We ran r2SCAN meta-GGA on CoPd2Te2 (space group Ibam) and found that its bulk elastic modulus is 99 GPa. When the (2 0 -1) surface of CoZr2Ge2 (space group C2/m, No. 12) is calculated with RPBE, the E_ads of CO (RPBE) is -1.44 eV. When BaMg8Al4 (space group I4/mmm) is calculated with revTPSS, the ΔHf is -0.08 eV/atom. We ran the study of doping limits (r2SCAN, against HSE06's band edges) on Al2Cu2SeS3 (space group C2, No. 5) and found that its n-type doping limit below the conduction band minimum is 1.32 eV, its p-type doping limit above the VBM is -0.10 eV and its larger of the doping-limit offsets EC − E_lim(n) and E_lim(p) − EV is 1.32 eV. We ran r2SCAN, against HSE06's band edges on interstitial N in chalcopyrite CuInSe2 (space group I-42d) and found that its EC − ED is 0.32 eV and its deepest defect transition level, from the nearer of the VBM and CBM is 0.32 eV. We ran HSE06+D3 on Cu5Ge2Se7 (space group C2) and found that its calculated E_gap is 0.00 eV. We ran r2SCAN meta-GGA on Zr4Sb3 (space group I-43d, No. 220) and found that its magnetic moment is 0.00 μ_B/atom. When the (1 1 0) surface of Co10FeB3 (space group Fm-3m, No. 225) is calculated with r2SCAN meta-GGA, the specific surface energy is 2.58 J/m². When GaHf4C3 (space group P6_3/mmc, No. 194) is calculated with r2SCAN meta-GGA, the shear modulus is 144 GPa and the Young's modulus E is 343 GPa. When AlSr3O4F (space group I4/mcm, No. 140) (site: Sr2) is calculated with an estimate of Ce³⁺'s light (PBEsol ΔSCF and a learned potential's force constants, scaled to measurement), the est. Ce(III) 5d-to-4f transition energy in emission is 3.13 eV. We ran r2SCAN meta-GGA on Nd2Si2O7 (space group Fd-3m, No. 227) (remark: 4f moments left out) and found that its magnetic moment is 0.00 μ_B/atom. We ran r2SCAN meta-GGA on the (10-10) surface of Ti5PtBa6O18 (space group P3m1, No. 156) and found that its specific surface energy is 1.12 J/m².